Simulation summary

Task: estimate the PBEsol result for ordered Mg0.5Zn0.5Se (#166) (under +2.25% shear between [11-20] and [0001]) (remark: without LO-TO splitting).
Answer: highest phonon wavenumber at q = 0 (without LO–TO splitting) 270 1/cm

Q: What does RPBE give for CdZnS2 (P-4m2) (+2.4% biaxial strain in the (001) plane) (remark: without LO-TO splitting)?
A: The highest phonon wavenumber at q = 0 (without LO–TO splitting) is 270 1/cm.

Q: What does PBEsol give for GaYN2 (#115) (remark: without LO-TO splitting)?
A: The highest phonon wavenumber at q = 0 (without LO–TO splitting) is 602 1/cm.

Task: estimate the r2SCAN result for omega-Ti (remark: without LO-TO splitting).
Answer: highest phonon wavenumber at q = 0 (without LO–TO splitting) 235 1/cm

Q: What does PBEsol give for Cr3Si-type Ta3Si (remark: without LO-TO splitting)?
A: The highest phonon wavenumber at q = 0 (without LO–TO splitting) is 264 1/cm.

Q: What does PBEsol give for delta′-NbN (remark: without LO-TO splitting)?
A: The highest phonon wavenumber at q = 0 (without LO–TO splitting) is 661 1/cm.

Q: What does PBE give for beta-CsCl (remark: without LO-TO splitting)?
A: The highest phonon wavenumber at q = 0 (without LO–TO splitting) is 87 1/cm.
Measurements on CsCl (Pm-3m) find a highest zone-centre phonon of 101 cm⁻¹ (film, far-infrared transmission).

Q: What does LDA give for B2AlP2Sb (#156) (remark: without LO-TO splitting)?
A: The highest phonon wavenumber at q = 0 (without LO–TO splitting) is 720 1/cm.

Task: estimate the r2SCAN result for Hf2TaNbC4 (P4/mmm) (remark: without LO-TO splitting).
Answer: highest phonon wavenumber at q = 0 (without LO–TO splitting) 657 1/cm

Q: What does PET-OMAD-S (machine-learned potential) give for cubic AlP (under biaxial strain of -0.8% in the (110) plane) (remark: without LO-TO splitting)?
A: The highest phonon wavenumber at q = 0 (without LO–TO splitting) is 439 1/cm.
In the lab, unstrained AlP (F-43m) shows a zone-centre TO phonon of 54.6 meV (300 K).

Task: estimate the PBEsol result for Ta2Mo3 (#166) (remark: without LO-TO splitting).
Answer: highest phonon wavenumber at q = 0 (without LO–TO splitting) 242 1/cm

Task: estimate the SevenNet-0 (machine-learned potential) result for ordered Hf0.75Zr0.25N (#187) (remark: without LO-TO splitting).
Answer: highest phonon wavenumber at q = 0 (without LO–TO splitting) 630 1/cm

Q: What does PBEsol give for Ba2MgWS6 (Fm-3m) (remark: without LO-TO splitting)?
A: The highest phonon wavenumber at q = 0 (without LO–TO splitting) is 451 1/cm.

Task: estimate the PBE result for B2 TiRu (Pm-3m) (at 6 GPa) (remark: without LO-TO splitting).
Answer: highest phonon wavenumber at q = 0 (without LO–TO splitting) 233 1/cm

Q: What does MACE-MPA-0 (machine-learned potential) give for L10 NiCu (#123) (remark: without LO-TO splitting)?
A: The highest phonon wavenumber at q = 0 (without LO–TO splitting) is 251 1/cm.

Q: What does PBEsol give for diamond (C) (external pressure of 15 GPa) (remark: without LO-TO splitting)?
A: The highest phonon wavenumber at q = 0 (without LO–TO splitting) is 1351 1/cm.
In experiments on C (diamond, Fd-3m) at ambient pressure, the highest zone-centre phonon is 1332.3 cm⁻¹ (Raman).

Q: What does PBEsol give for B2 CoGa (#221) (remark: without LO-TO splitting)?
A: The highest phonon wavenumber at q = 0 (without LO–TO splitting) is 245 1/cm.

Task: estimate the PET-OMAD-S (machine-learned potential) result for VNbC (#156) (remark: without LO-TO splitting).
Answer: highest phonon wavenumber at q = 0 (without LO–TO splitting) 645 1/cm

Q: What does r2SCAN give for fluorite-type CoSi2 (Fm-3m) (at 10 GPa) (remark: without LO-TO splitting)?
A: The highest phonon wavenumber at q = 0 (without LO–TO splitting) is 379 1/cm.

Q: What does PBEsol give for NbMo3 (#65) (remark: without LO-TO splitting)?
A: The highest phonon wavenumber at q = 0 (without LO–TO splitting) is 264 1/cm.

Q: What does PBEsol give for ordered Sc0.5Al0.5N (#166) (remark: without LO-TO splitting)?
A: The highest phonon wavenumber at q = 0 (without LO–TO splitting) is 680 1/cm.

Q: What does PET-MAD-S 1.6 (machine-learned potential) give for AuPd2AgSn2 (#164) (remark: without LO-TO splitting)?
A: The highest phonon wavenumber at q = 0 (without LO–TO splitting) is 154 1/cm.

Q: What does PET-OMAD-S (machine-learned potential) give for HgMgS2 (R3m) (remark: without LO-TO splitting)?
A: The highest phonon wavenumber at q = 0 (without LO–TO splitting) is 327 1/cm.

Task: estimate the PBEsol result for GeSi3 (P3m1) (+1.6% biaxial strain in the (0001) plane) (remark: without LO-TO splitting).
Answer: highest phonon wavenumber at q = 0 (without LO–TO splitting) 473 1/cm
As measured, Si0.75Ge0.25 (diamond-type random alloy, Fd-3m) has a highest zone-centre phonon of 502 cm⁻¹ (film, 300 K, Raman scattering).